Sn2Bi2Se5 [Cm]
functional: SCAN
remark: doubtful: it includes the strain energy of another functional's geometry
enthalpy of formation: -0.30 eV per atom

Sc<sub>2</sub>S<sub>2</sub>Se [P-3m1]
functional: LAK
calculated energy gap: 1.39 eV

GeSi<sub>3</sub> [R3m]
functional: DFT-PBE
remark: without LO-TO splitting
highest optical phonon frequency at Γ: 482 cm⁻¹
experiment: Si0.75Ge0.25 (diamond-type random alloy, Fd-3m): highest zone-centre phonon 502 cm⁻¹ (film, 300 K, Raman scattering)

CdMg<sub>4</sub>S<sub>3</sub>Se<sub>2</sub> [R3m]
functional: DFT (LDA)
cell volume per atom: 24.1 Å^3/atom

RhAg<sub>3</sub>Sn<sub>4</sub> [P2/m]
functional: r2SCAN+rVV10
remark: doubtful: it includes the strain energy of another functional's geometry
enthalpy of formation: -0.08 eV per atom

titanium(IV) carbide (TiC) [P6<sub>3</sub>/mmc]
functional: PET-OMat-S (machine-learned potential)
cell volume per atom: 12.2 Å^3/atom
experiment: TiC (Fm-3m): volume 10.13 Å³/atom (diffraction)

KYGa2Sb2 [Pmm2]
functional: SevenNet-l3i5 (machine-learned potential)
remark: doubtful: it relaxed to a cell whose proportions differ from the given one's by over 8%
enthalpy of formation: -0.41 eV per atom

molybdenum(IV) telluride (MoTe<sub>2</sub>), freestanding sheet, +2.4% uniaxial strain along the shortest lattice vector
functional: DFT-PBE
calculated direct gap E<sub>g</sub>,dir: 0.945 eV

KScSn<sub>2</sub>O<sub>6</sub> [P4/mmm]
functional: hybrid DFT (HSE06)
calculated energy gap: 3.24 eV

diruthenium phosphide (Ru<sub>2</sub>P) [Pnma], (001) biaxial strain, ε = -0.5%
functional: SevenNet-l3i5 (machine-learned potential)
cell volume per atom: 13.5 Å^3/atom
experiment: unstrained Ru2P (Pnma): volume 13.09 Å³/atom (diffraction)

Zn<sub>2</sub>SSe [R3m]
functional: DFT-PBEsol
reciprocal of the direction-averaged inverse hole effective mass: 0.277 m_e

NaLiCrO<sub>4</sub> [Cmcm], +2.25% [001]/[100] shear strain
functional: hybrid DFT (HSE06)
calculated direct gap E<sub>g</sub>,dir: 4.028 eV

WTaC<sub>2</sub> [P4/mmm]
functional: MACE-MPA-0 (machine-learned potential)
C<sub>44</sub>: 120.3 GPa
Poisson's ratio (Voigt–Reuss–Hill average): 0.322
longitudinal wave speed c<sub>L</sub> in a polycrystal: 6.386 km s⁻¹
transverse wave speed c<sub>T</sub> in a polycrystalline solid: 3.272 km s⁻¹
Debye temperature Θ<sub>D</sub> from the average sound velocity: 493.6 K

WMo2ReS8 [Imm2]
functional: PBE+D3(BJ)
enthalpy of formation: -0.84 eV per atom

LaYO3 [P3m1], on the lattice of LaScO3
functional: PW91
calculated energy gap: 4.19 eV

Al4C2Ge [R3m]
functional: PET-OMat-S (machine-learned potential)
cell volume per atom: 14.5 Å^3/atom

Ba<sub>4</sub>Bi<sub>3</sub> [I-43d], (111) biaxial strain, ε = +0.75%
functional: DFT (r2SCAN)
cell volume per atom: 43.7 Å^3/atom
experiment: unstrained Ba4Bi3 (I-43d): volume 41.94 Å³/atom (diffraction)

Mo<sub>2</sub>ZrN<sub>3</sub> [P-3m1], biaxially strained by +2% in the (0001) plane, cell otherwise fixed
functional: DFT-PBE
⟨d<sub>NN</sub>⟩: 2.203 Å
shortest N–X distance (X in the first shell): 2.154 Å
longest N bond length in the first coordination shell: 2.362 Å

SnCSi [C2/m]
functional: LAK
remark: doubtful: it includes the strain energy of another functional's geometry
enthalpy of formation: 0.59 eV per atom

Mg<sub>3</sub>Zn<sub>3</sub>SSe<sub>5</sub> [Cm], (001) biaxial strain, ε = +2.25%
functional: DFT (LDA)
reciprocal of the direction-averaged inverse hole effective mass: 0.375 m_e
energy relative to the unstrained structure: 7.620 meV per atom
half-trace of the in-plane stress tensor (compression negative): 2.253 GPa

iridium monosilicide (IrSi) [P2<sub>1</sub>3]
functional: MACE-MPA-0 (machine-learned potential)
enthalpy of formation: -0.60 eV per atom
experiment: IrSi (Pnma): formation enthalpy -129 kJ/mol

Pt<sub>3</sub>Se<sub>4</sub>S<sub>2</sub> [R3]
functional: rev-vdW-DF2
remark: doubtful
electronic density of states near the Fermi level (within about 0.2 eV): 0.160 states/eV per atom

Ge<sub>2</sub>Si [P3m1]
functional: GFN1-xTB (tight binding)
remark: without LO-TO splitting
highest optical phonon frequency at Γ: 327 cm⁻¹

anti-CdI2-type Ti2O [P-3m1], -3% biaxial strain in the (0001) plane
functional: GFN1-xTB (tight binding)
remark: without LO-TO splitting
highest optical phonon frequency at Γ: 350 cm⁻¹

Mn2FeCuSb2 [R3m]
functional: DFT-PBE
ρ: 7.439 g/cm3
⟨d<sub>NN</sub>⟩: 2.538 Å
lattice constant a: 4.198 Å
lattice constant c: 20.75 Å
average of the 8 shortest interatomic distances from the Fe site: 2.539 Å

Ba<sub>3</sub>Mg<sub>2</sub>Hf<sub>3</sub>As<sub>10</sub> [Amm2]
functional: PET-OMat-S (machine-learned potential)
remark: without LO-TO splitting
highest optical phonon frequency at Γ: 284 cm⁻¹

BiInSe<sub>3</sub>, freestanding sheet, +0.75% in-plane biaxial strain
functional: DFT-PBEsol
remark: doubtful
electron affinity: 4.72 eV

Pb4STe3 [Pm]
functional: DFT-PBEsol
enthalpy of formation: -0.39 eV per atom

In<sub>3</sub>AlO<sub>6</sub> [R3], (0001) biaxial strain, ε = -3.6%
functional: DFT-PBEsol
lowest optical phonon frequency at Γ (imaginary shown as negative): 134.7 cm⁻¹

Ge<sub>2</sub>VSbS<sub>5</sub> [P3m1]
functional: DFT (LDA)
magnetization M: 0.22 Bohr magnetons per atom

Ge5Si9 [C2], -0.8% biaxial strain in the (001) plane
functional: GFN1-xTB (tight binding)
cell volume per atom: 22.6 Å^3/atom

ScIn2AlO6 [P-6m2]
functional: DFT-PBE
enthalpy of formation: -2.35 eV per atom